Simulation summary

Al5P2As3 in I-4m2 by r2SCAN -> cell parameter a 3.960 Å, cell parameter along the c axis 27.95 Å, crystal density 3.194 g/cm3, average nearest-neighbour interatomic distance 2.418 Å, shortest Al nearest-neighbour distance 2.391 Å, longest Al bond length in the first coordination shell 2.447 Å
tetragonal NbLaBa2O6 in I4/m, no. 87 by HSE06 -> cell parameter a 6.062 Å, cell parameter along the c axis 8.729 Å, crystal density 6.239 g/cm3, average nearest-neighbour interatomic distance 2.187 Å, shortest La nearest-neighbour distance 2.368 Å, longest La bond length in the first coordination shell 2.386 Å
monoclinic GaNb5 in P2/m, no. 10, ε_[100] = -1.5%, uniaxial by r2SCAN -> cell parameter a 4.405 Å, length of lattice vector b 3.463 Å, cell parameter along the c axis 7.199 Å, crystal density 8.484 g/cm3, average nearest-neighbour interatomic distance 2.796 Å, shortest Nb nearest-neighbour distance 2.789 Å
tetragonal Cu4Zr6TiSc in I4mm, no. 107, +2.4% (001) biaxial strain by r2SCAN -> cell parameter a 4.591 Å, cell parameter along the c axis 21.74 Å, crystal density 6.482 g/cm3, average nearest-neighbour interatomic distance 2.828 Å, shortest Sc nearest-neighbour distance 2.728 Å, longest Sc bond length in the first coordination shell 2.728 Å
Ge2SiC in P-4m2 by r2SCAN -> cell parameter a 3.570 Å, cell parameter along the c axis 5.146 Å, crystal density 4.692 g/cm3, average nearest-neighbour interatomic distance 2.149 Å, shortest Si nearest-neighbour distance 2.321 Å, longest Si bond length in the first coordination shell 2.321 Å
Al2CO in R-3m by r2SCAN -> cell parameter a 3.060 Å, cell parameter along the c axis 29.22 Å, crystal density 3.447 g/cm3, average nearest-neighbour interatomic distance 1.948 Å, shortest Al nearest-neighbour distance 1.886 Å, longest Al bond length in the first coordination shell 2.188 Å; vs observed: Al2CO (wurtzite, P63mc): density 3.09 g/cm³ (X-ray density)
RuGa2 in Fddd, +2.25% biaxial strain in the (001) plane by r2SCAN -> cell parameter a 4.834 Å, length of lattice vector b 8.374 Å, cell parameter along the c axis 8.565 Å, crystal density 9.216 g/cm3, average nearest-neighbour interatomic distance 2.546 Å, shortest Ga nearest-neighbour distance 2.546 Å; vs observed: RuGa2 (orthorhombic TiSi2 type, Fddd): a = 8.19, c = 8.712 Å (ceramic, powder XRD, on the paper's own axes)
orthorhombic sulfur(IV) oxide in Aea2, no. 41 by r²SCAN+D3(BJ) (remark: doubtful) -> cell parameter a 5.901 Å, length of lattice vector b 5.831 Å, cell parameter along the c axis 6.060 Å; vs observed: a = 6.07, b = 5.94, c = 6.14 Å (143 K, diffraction, on the paper's own axes)
trigonal BiIn4 in P-3m1, no. 164, ε_[1-100] = -0.8%, uniaxial by r2SCAN -> cell parameter a 3.450 Å, cell parameter along the c axis 13.39 Å, crystal density 7.979 g/cm3, average nearest-neighbour interatomic distance 3.311 Å, shortest In nearest-neighbour distance 3.280 Å, longest In bond length in the first coordination shell 3.488 Å
tetragonal TaNa2CsS4 in I-42m, no. 121 by HSE06 -> cell parameter a 7.270 Å, cell parameter along the c axis 9.089 Å, crystal density 3.374 g/cm3, average nearest-neighbour interatomic distance 2.573 Å, mean bond length at the Na site for 4-fold coordination 2.834 Å
cubic TeN2 in Fd-3m, no. 227 by r2SCAN (remark: doubtful) -> cell parameter a 8.536 Å
triclinic BaBO3 in P1, no. 1, under 4.5 GPa pressure by r2SCAN -> cell parameter a 3.672 Å, length of lattice vector b 5.326 Å, cell parameter along the c axis 7.848 Å, crystal density 4.631 g/cm3, average nearest-neighbour interatomic distance 1.619 Å, shortest B nearest-neighbour distance 1.324 Å